Compound & Space group & Case & expt. & Theory & Remark & Result \\
\hline
TiTa4Fe5 intermetallic & P4/mmm & biaxially strained by -2.4% in the (001) plane & - & mBEEF & doubtful & D(E) averaged from about 0.2 eV below to about 0.2 eV above E_F 0.644 states/eV per atom; spin polarization around the Fermi energy 58.28 %; maximum local spin moment 1.411 μ_B \\
In3GaAs3Bi & P4/mmm & - & - & r2SCAN & - & D(E) averaged from about 0.2 eV below to about 0.2 eV above E_F 0.506 states/eV per atom \\
hafnium titanium bismuth phosphide HfTi3Bi2P2 & P3m1 & - & - & LDA & - & D(E) averaged from about 0.2 eV below to about 0.2 eV above E_F 0.367 states/eV per atom; polycrystalline shear modulus in the Voigt-Reuss-Hill approximation 71.68 GPa; Hill Young's modulus E_H 180.2 GPa; C11 190.2 GPa; C12 81.86 GPa; C13 93.64 GPa \\
cesium sodium phosphide CsNa2P & R3m & - & - & PBE0 & - & calculated band-gap energy 1.2 eV \\
Cu2CdSiTe4 & Fmm2 & - & - & PBEsol+D3(BJ) & - & volume per atom 26 Å³ per atom \\
NbO & Pm-3m & -1.5% uniaxial strain along [111] & unstrained NbO (Pm-3m): volume 12.44 Å³/atom (diffraction) & PBEsol & - & volume per atom 12 Å³ per atom \\
Pd2SSe & P-4m2 & - & - & LDA & - & D(E) averaged from about 0.2 eV below to about 0.2 eV above E_F 0.325 states/eV per atom; mean Fermi speed 2.116 10⁵ m/s \\
CsRbK2Sr4Bi4 & I4mm & biaxially strained by +1.6% in the (001) plane & - & WC & - & calculated band-gap energy 0.6 eV \\